crystal & symmetry & case & observed & method & remark & result \\
\hline
VPd2 & Immm & - & - & r²SCAN & - & Debye temperature (elastic) 387.6 K \\
Rb2Cd2SbBi & P4mm & - & - & HSE & - & calculated VBM–CBM gap 0.0 eV \\
NiAs-type AlP & P6_3/mmc & - & - & DFT-LDA & - & volume per atom 16 Å3/atom \\
PbSn2GaIr4 & P-6m2 & 1/1 SL & - & GGA-PBEsol & - & calculated VBM–CBM gap 0.0 eV \\
Ta2WMn & P4/mmm & - & - & DFT-LDA & - & calculated VBM–CBM gap 0.0 eV \\
Ni3Cu3Ti4 & Cmmm & 1/1 SL & - & HSEsol & - & total magnetic moment per atom 0.1 μB/atom \\
PdNiCuTa & P2_1/m & 1/1 SL & - & vdW-DF2 & - & calculated VBM–CBM gap 0.0 eV \\
MnP-type PtSi & - & - & formation enthalpy -120 kJ/mol (298.15 K) & MACE-MPA-0 (machine-learned potential) & - & formation energy -0.7 eV/atom \\
MoReVNbB4 & Amm2 & 2/2 SL & - & r²SCAN & - & formation energy -0.6 eV/atom \\
Cr2LuYO8 & I-4m2 & 1/1 SL & - & mTASK & - & calculated VBM–CBM gap 0.0 eV \\
SrYLuH8 & Pmmm & 1 + 1 superlattice & - & PET-OMAD-S (machine-learned potential) & - & bulk modulus B 43 GPa \\
Bi2Sc3Te & P-3m1 & - & - & GGA-PBEsol & - & average DOS within approximately ±0.4 eV of the Fermi level 0.448 states/eV per atom \\
ordered Ga0.5Al0.25In0.25O & R-3m & 1/1 SL & - & rSCAN & - & average DOS within approximately ±0.4 eV of the Fermi level 0.062 states/eV per atom \\
tetragonal MoSrO4 & - & - & - & r²SCAN & - & effective mass of electrons 2.48 m₀ \\
ordered Ba0.5Sr0.5SnN2 & P222_1 & 2/2 SL & - & HSE & - & volumetric mass density 6.064 g cm⁻³; mean nearest-neighbor separation 2.215 Å; a 5.977 Å; b 7.936 Å; c lattice constant 5.986 Å; mean Ba–neighbor distance (4 nearest neighbors) 2.704 Å \\
CdPbZr6 & P4/mmm & 1 + 1 superlattice & - & PET-MAD-S 1.6 (machine-learned potential) & - & modulus of rigidity (Hill average) 37.95 GPa; VRH-averaged elastic modulus E 99.26 GPa; νH 0.308; speed of sound (longitudinal, polycrystalline) 4.144 km/s; aggregate shear-wave velocity VS 2.184 km/s; Debye temperature (elastic) 257.1 K \\
Hf2Au2InGa & R3m & 1 + 1 superlattice & - & GGA-PBEsol & - & mh* (harmonic average over directions) 0.726 m₀; modulus of rigidity (Hill average) 56.87 GPa; VRH-averaged elastic modulus E 149.2 GPa; νH 0.312; speed of sound (longitudinal, polycrystalline) 4.077 km/s; aggregate shear-wave velocity VS 2.132 km/s \\
ordered Cs0.5Na0.5ZnAs0.5P0.5 & Pm & 2/2 SL & - & HSE & - & formation energy -0.5 eV/atom \\
Pb3SeSI2 & Cm & 1 + 1 superlattice & - & GGA-PBEsol & - & mh* (harmonic average over directions) 0.388 m₀ \\
BiIn8Sb & P-3m1 & 2/2 SL & - & GGA-PBEsol & doubtful: differences from other cells or methods may come from unequal k-meshes, smearings or other settings & average DOS within approximately ±0.4 eV of the Fermi level 0.455 states/eV per atom \\
Co2InS2 & I4/mmm & - & - & SevenNet-0 (machine-learned potential) & - & formation energy -0.3 eV/atom \\
SnPb2MgSe4 & C2/m & - & - & HSE & - & formation energy -0.7 eV/atom \\
ordered CaPbAs0.5P0.5 & P4mm & - & - & r²SCAN & - & volume per atom 28 Å3/atom \\
ZnSnTe2 & P6_3mc & - & - & r2SCAN+rVV10 & - & a 4.254 Å; c lattice constant 16.92 Å; volumetric mass density 5.500 g cm⁻³; mean nearest-neighbor separation 2.702 Å; mean Zn–neighbor distance (4 nearest neighbors) 2.615 Å \\